RbTaO₂(OH)₂ (P31m, no. 157) / PBEsol / atomic volume 11.9 Å³/atom
CuZn (P2₁3, no. 198) / PBEsol / atomic volume 12.6 Å³/atom; vs experiment: CuZn (Pm-3m): volume = 12.77 Å³/atom (diffraction)